Calculated properties

According to DFT (r2SCAN), CuFe2O2F4 (P2_1/c) has a cell volume per atom of 11.1 A^3/atom.
According to DFT (r2SCAN), Zr5TiNi3 (Fmmm) has a cell volume per atom of 17.7 A^3/atom.
According to r2SCAN+D4, Li4SbS2Br3 (C2/m) has a cell volume per atom of 20.8 A^3/atom.
According to r2SCAN+rVV10, La4C2I5 (Immm) has a cell volume per atom of 32.4 A^3/atom.
According to DFT (r2SCAN), Eu4Be3Si3F2 (R3m) has a cell volume per atom of 18.8 A^3/atom.
At the r2SCANh level, Mg2ZnBe2Se5 (P1) shows a cell volume per atom of 21.5 A^3/atom.
According to r2SCAN+U, K2Co(SeO3)2 (C2/m) has a cell volume per atom of 17.0 A^3/atom.
At the DFT-PBE level, NaCa3VN4 (P-1) shows a cell volume per atom of 15.3 A^3/atom.
Experimentally, EuPb (P4/mmm) has a volume of 31.31 Å³/atom (diffraction). At the DFT (r2SCAN) level, EuPb (P4/mmm) shows a cell volume per atom of 31.2 A^3/atom.
According to DFT (r2SCAN), Zr2BiSb3 (P2_1/m) has a cell volume per atom of 24.9 A^3/atom.
According to DFT-PBE, NaOCN (P21/c) has a cell volume per atom of 14.7 A^3/atom.
At the DFT-PBE level, LaCo2Zn3 (P6/mmm) shows a cell volume per atom of 16.4 A^3/atom.
According to DFT (r2SCAN), BaMgZnAs2 (I-4m2) has a cell volume per atom of 24.3 A^3/atom.
According to DFT (r2SCAN), Sm2Rh2Pb (P4/mbm) has a cell volume per atom of 22.2 A^3/atom.
According to r2SCAN+rVV10, Cs2AuInBr6 (I4/mmm) has a cell volume per atom of 34.0 A^3/atom.
At the r2SCAN+rVV10 level, NaFeVO4 (I-4) shows a cell volume per atom of 13.6 A^3/atom.